r2SCAN meta-GGA predicts that Sr5Cr4O9 in Cmmm has a max. atomic moment of 2.76 μ_B, a μ_0M of 0.00 T and an energy by which FM order is favored over the best competing order of -273 meV per magnetic atom. r2SCAN+U predicts that KFeMo2O8 in P-3m1 has a max. atomic moment of 4.05 μ_B, a μ_0M of 0.00 T and an energy by which FM order is favored over the best competing order of -1 meV per magnetic atom. r2SCAN meta-GGA gives Ba2Sr2Fe4O11 in P4/mmm a max. atomic moment of 3.53 μ_B, a μ_0M of 0.00 T, a spin polarization ratio at the Fermi energy (absolute value) of 0.0 % and an energy by which FM order is favored over the best competing order of -76.3 meV per magnetic atom. r2SCAN+rVV10 predicts that namansilite (NaMnSi2O6) (remark: the magnetic order is undecided) has a max. atomic moment of 3.26 μ_B, a μ_0M of 0.44 T and an energy by which FM order is favored over the best competing order of 0.0 meV per magnetic atom. r2SCAN meta-GGA predicts that Fe7Rh in Im-3m has a max. atomic moment of 2.95 μ_B, a μ_0M of 2.40 T, a spin polarization ratio at the Fermi energy (absolute value) of 69 % and an energy by which FM order is favored over the best competing order of 154 meV per magnetic atom. r2SCAN+U gives FrFeF3 in C2/c (remark: the magnetic order is undecided) a max. atomic moment of 3.44 μ_B, a μ_0M of 0.48 T and an energy by which FM order is favored over the best competing order of 0.0 meV per magnetic atom. r2SCAN+rVV10 predicts that GdSiTe3 in C2/m has a max. atomic moment of 7.05 μ_B, a μ_0M of 0.00 T and an energy by which FM order is favored over the best competing order of -0.8 meV per magnetic atom. r2SCAN+U gives Fe2(TeO3)3 in P6_3/m a max. atomic moment of 3.95 μ_B, a μ_0M of 0.00 T and an energy by which FM order is favored over the best competing order of -13 meV per magnetic atom. Experiment gives Fe2(TeO3)3 (phase not stated) an ordered moment of 4.6 μB (for Fe, helical structure, plane normal along c, neutron diffraction). r2SCAN meta-GGA predicts that Sc2FeSi2 in P4/mbm has a max. atomic moment of 2.36 μ_B, a μ_0M of 0.00 T, a spin polarization ratio at the Fermi energy (absolute value) of 0.0 % and an energy by which FM order is favored over the best competing order of -36 meV per magnetic atom. r2SCAN meta-GGA gives cubic SrRuO3 in Pm-3m a max. atomic moment of 1.17 μ_B, a μ_0M of 0.40 T, a spin polarization ratio at the Fermi energy (absolute value) of 66 % and an energy by which FM order is favored over the best competing order of 18 meV per magnetic atom. Experimentally, SrRuO3 (Pnma) has an ordered moment of 1.4 μB (for Ru, neutron powder diffraction). Experimentally, SrRuO3 (orthorhombic, Pnma) has a saturation magnetisation of 0.25 T (0 K). r2SCAN+rVV10 gives Rb2ReI6 in Fm-3m a max. atomic moment of 2.11 μ_B, a μ_0M of 0.00 T and an energy by which FM order is favored over the best competing order of -22 meV per magnetic atom. r2SCAN meta-GGA gives EuMgSiO4 in I-4 a max. atomic moment of 6.82 μ_B, a μ_0M of 0.85 T and an energy by which FM order is favored over the best competing order of 1 meV per magnetic atom. r2SCAN meta-GGA predicts that Nb4Co8Ga3Si in Pm-3m has a max. atomic moment of 1.25 μ_B, a μ_0M of 0.51 T, a spin polarization ratio at the Fermi energy (absolute value) of 100 % and an energy by which FM order is favored over the best competing order of 160 meV per magnetic atom. r2SCAN meta-GGA gives SrFeO3 in R-3m a max. atomic moment of 3.51 μ_B, a μ_0M of 0.61 T, a spin polarization ratio at the Fermi energy (absolute value) of 100 % and an energy by which FM order is favored over the best competing order of 13 meV per magnetic atom. In experiments on SrFeO3 (Pm-3m), the saturation moment per atom is 0.7 μB (in a saturating field, 4 K, pulsed-field magnetization along [111]). In experiments on SrFeO3 (cubic perovskite, Pm-3m), the ordered moment is 2.7 μB (for Fe, spiral order, near-stoichiometric oxygen). r2SCAN meta-GGA predicts that Bi4MnS7 in C2/m has a max. atomic moment of 4.30 μ_B, a μ_0M of 0.00 T and an energy by which FM order is favored over the best competing order of -12 meV per magnetic atom. r2SCAN+U gives CrMoO4 in Pnc2 a max. atomic moment of 2.44 μ_B, a μ_0M of 0.74 T and an energy by which FM order is favored over the best competing order of 20 meV per magnetic atom. r2SCAN meta-GGA gives tetragonal Mn3Ga a max. atomic moment of 3.66 μ_B, a μ_0M of 0.44 T, a spin polarization ratio at the Fermi energy (absolute value) of 73 % and an energy by which FM order is favored over the best competing order of -149 meV per magnetic atom. When it is measured, the ordered moment is 3 μB (powder, for Mn, neutron diffraction) and the saturation magnetisation is 0.23 T (D0_22, 298 K). r2SCAN meta-GGA predicts that RbCr3O8 in P-3m1 has a max. atomic moment of 2.19 μ_B, a μ_0M of 0.00 T and an energy by which FM order is favored over the best competing order of -19 meV per magnetic atom. r2SCAN meta-GGA gives YCu4Mn3O12 in Im-3 a max. atomic moment of 3.22 μ_B, a μ_0M of 0.00 T and an energy by which FM order is favored over the best competing order of -94 meV per magnetic atom. r2SCAN+U predicts that Sr2Co2O5 in Pbam has a max. atomic moment of 2.76 μ_B and a μ_0M of 0.00 T. As measured, SrCoO2.5 (Ima2) has an ordered moment of 3.12 μB (for Co, give or take 0.13, the larger of two, on the octahedral site, at 10 K, by neutron diffraction, on a powder). r2SCAN meta-GGA predicts that FeIrAs4 in P2/m (remark: the magnetic order is undecided) has a max. atomic moment of 0.92 μ_B, a μ_0M of 0.00 T, a spin polarization ratio at the Fermi energy (absolute value) of 0.0 % and an energy by which FM order is favored over the best competing order of 0.0 meV per magnetic atom. r2SCAN+U gives Mn2FeOF5 in Pca2_1 a max. atomic moment of 4.23 μ_B and a μ_0M of 0.00 T. r2SCAN meta-GGA gives Na2MnH2O in P2_1/c a max. atomic moment of 3.58 μ_B, a μ_0M of 0.00 T and an energy by which FM order is favored over the best competing order of -208 meV per magnetic atom. r2SCAN+U predicts that LiFeF4 in P-1 has a max. atomic moment of 4.07 μ_B, a μ_0M of 0.29 T and an energy by which FM order is favored over the best competing order of -71 meV per magnetic atom. r2SCAN meta-GGA gives Ba2YTi3O8 in P4/mmm (remark: the magnetic order is undecided) a max. atomic moment of 0.19 μ_B, a μ_0M of 0.01 T, a spin polarization ratio at the Fermi energy (absolute value) of 1 % and an energy by which FM order is favored over the best competing order of 1 meV per magnetic atom. r2SCAN+U+rVV10 gives Na2Fe3O6 in P-1 a max. atomic moment of 3.96 μ_B, a μ_0M of 0.00 T and an energy by which FM order is favored over the best competing order of -33 meV per magnetic atom. r2SCAN meta-GGA predicts that Li4RuO4 in C2/m has a max. atomic moment of 1.15 μ_B, a μ_0M of 0.00 T and an energy by which FM order is favored over the best competing order of -25 meV per magnetic atom. r2SCAN+rVV10 predicts that CuRhNb2O8 in Imm2 has a max. atomic moment of 0.88 μ_B, a μ_0M of 0.18 T, a spin polarization ratio at the Fermi energy (absolute value) of 92 % and an energy by which FM order is favored over the best competing order of 20.3 meV per magnetic atom. r2SCAN+U gives K2CoPdF6 in R32 a max. atomic moment of 2.64 μ_B and a μ_0M of 0.00 T. r2SCAN meta-GGA predicts that MgCrF6 in R-3 has a max. atomic moment of 1.62 μ_B, a μ_0M of 0.24 T and an energy by which FM order is favored over the best competing order of 1 meV per magnetic atom. r2SCAN+U predicts that Li4Co3O7 in P1 has a max. atomic moment of 1.72 μ_B, a μ_0M of 0.00 T and an energy by which FM order is favored over the best competing order of -11.8 meV per magnetic atom. r2SCANh gives CuRhO(PO4) in C2/c a max. atomic moment of 0.72 μ_B, a μ_0M of 0.00 T and an energy by which FM order is favored over the best competing order of -7 meV per magnetic atom.